Computed values

Formula	Symmetry	Case	Theory	Remark	Result	observed
Pt2HfGe2	I4/mmm, #139	-	PET-OMat-S (machine-learned potential)	doubtful: it relaxed to a cell whose proportions differ from the given one's by over 8%; without LO-TO splitting	highest zone-center phonon frequency 307 cm-1	-
Bi2Sb2SSeTe4	Cm	-2% uniaxial strain along [001]	rVV10	-	energy relative to the unstrained cell 2.040 meV/atom; uniaxial stress, positive in tension -1.001 GPa	-
Zr2NbMo5	C2/m, #12	at the lattice parameters of Ti2NbMo5	r2SCAN	-	density of states within about 0.2 eV of the Fermi level 0.777 states/eV per atom	-
Ag2ZnSiS2Se2	C2, #5	-	HSE06	-	formation energy -0.5 eV/atom	-
W6SiAs	Pm-3, #200	-	HSE06	-	volume 15 Å³/atom	-
Y2AgGa	P4/mmm	-	MACE-MPA-0 (machine-learned potential)	-	volume 24 Å³/atom	-
gallium(I) oxide	P6_3mc, #186	-	MACE-MPA-0 (machine-learned potential)	-	volume 18 Å³/atom	-
PdNi3Si4	Amm2, #38	-2% isotropic strain within the (100) plane	HSE06	-	density of states within about 0.2 eV of the Fermi level 0.204 states/eV per atom	-
MgPb4S5	R-3m, #166	-	LDA	-	theoretical smallest direct gap 0.435 eV	-
AlAgCu2	P4mm, #99	-	SG4	-	resistivity times mean free path, ρλ (in the basal plane) 8.174 10⁻¹⁶ Ω m²; resistivity times mean free path, ρλ (along c) 8.616 10⁻¹⁶ Ω m²	-
AlN	P42/mnm	+2% biaxial strain in the (110) plane	PBEsol	-	theoretical smallest direct gap 3.498 eV	AlN (F-43m): smallest direct gap = 5.93 eV (film, spectroscopic ellipsometry)
CsRbLi2Zn2O4	C222, #21	-2% [001] uniaxial strain	MACE-MPA-0 (machine-learned potential)	-	volume 15 Å³/atom	-
Sn3Si7	Imm2, #44	-	r2SCAN	-	volume 24 Å³/atom	-
SrCaSn2O6	Imm2, #44	-	r²SCAN+D3(BJ)	-	theoretical band gap 2.9 eV	-
Sc2InAlN4	Pm, #6	-2% [010] uniaxial strain	HSE06	-	theoretical band gap 3.1 eV	-
copper zinc silicon sulfide	Pc, #7	+2% [100] uniaxial strain	PBEsol	-	lowest optical phonon at the zone centre (negative if imaginary) 68.52 cm⁻¹; mean electronic relative permittivity 7.797; long-wavelength refractive index (mean over directions) 2.792	-